First-principles data

Within r2SCAN+D3(BJ), Hf2SnS3Se3 [P3m1] (+1.5% biaxial strain in the (0001) plane) is found to have a lowest q = 0 optical phonon frequency ν_opt (minus sign if imaginary) of 18.07 cm^-1. When unstrained HfSiO4 (I41/amd) is measured, the highest zone-centre phonon is 1022 cm⁻¹ (powder, Raman spectroscopy). HfSiO4 [I41/amd] (+1% biaxial strain in the (110) plane) was studied in PBEsol (remark: without LO-TO splitting), where its ω_max(Γ) equals 992 cm^-1. Ca3Se2Te [P-3m1, trigonal] was studied in PET-OMAD-S (machine-learned potential) (remark: without LO-TO splitting), where its ω_max(Γ) equals 245 cm^-1. Within PBEsol, Ga2InN3 [P3m1, trigonal] is found to have an average volume per atom of 12.7 Å³/atom.